Calculated properties

* trigonal SrPb2Te3 in P-3m1, (11-20) surface, 4.6 Å thick layer: DFT-HSE06 computed Eg (direct) 2.638 eV
* tetragonal ordered Hg0.5Zn0.5Se in I-42d, (110) surface, 10.4 Å thick layer: DFT-HSE06 computed Eg (direct) 1.755 eV
* monoclinic germanium oxide in C2/m: DFT-HSE06 computed Eg (direct) 4.445 eV [experimental value: GeO2 (rutile, P42/mnm): band gap = 4.68 eV]
* orthorhombic germanous oxide in Pmn2_1, two-dimensional (2D) nanosheet, 2-layer: DFT (LDA) computed Eg (direct) 2.310 eV
* orthorhombic AlSiP3 in Pnma, (001) surface, 9.1 Å thick layer: HSE03 computed Eg (direct) 0.952 eV
* rhombohedral germanium monophosphide in R3m, two-dimensional (2D) nanosheet, 2-layer: rVV10 computed Eg (direct) 1.250 eV [experimental value: bulk GeP (C2/m): band gap = 0.9 eV]
* orthorhombic NiSiSe in Pca2_1: BEEF-vdW (remark: doubtful: the gap is so narrow that the bands may be crossed or inverted) computed Eg (direct) 0.467 eV
* Rb2NiBr4Cl2 in I4/mmm, (101) surface, 17.3 Å film: DFT-HSE06 computed Eg (direct) 1.172 eV
* orthorhombic MgCd2SSe2 in Cmc2_1: HSE03 computed Eg (direct) 2.228 eV
* trigonal Nb3SBr7 in P3m1, two-dimensional (2D) nanosheet, 2-layer: HSE06+D3(BJ) computed Eg (direct) 0.764 eV
* rhombohedral In2Al2BAs5 in R3m, (11-20) surface, 4.0 Å thick layer: HISS computed Eg (direct) 2.371 eV
* Rb2O, (10-10) film, about 14 Å thick, with Cs for the outermost Rb: HSE12s computed Eg (direct) 1.176 eV
* monoclinic titanium(II) bromide in C2/m: HSE06+D3 computed Eg (direct) 0.691 eV
* tetragonal SrGaAlSe4 in P4/nbm, (101) surface, 9.6 Å thick layer: DFT-r2SCAN computed Eg (direct) 2.446 eV
* tetragonal ordered Cd0.5Zn0.5S in P-4m2, (100) surface, 17.7 Å thick layer: DFT-HSE06 computed Eg (direct) 2.683 eV
* monoclinic ordered WSe0.5Te1.5 in P2/m: DFT-HSE06 computed Eg (direct) 1.318 eV, hole conductivity effective mass (directional harmonic mean) 1.201 mₑ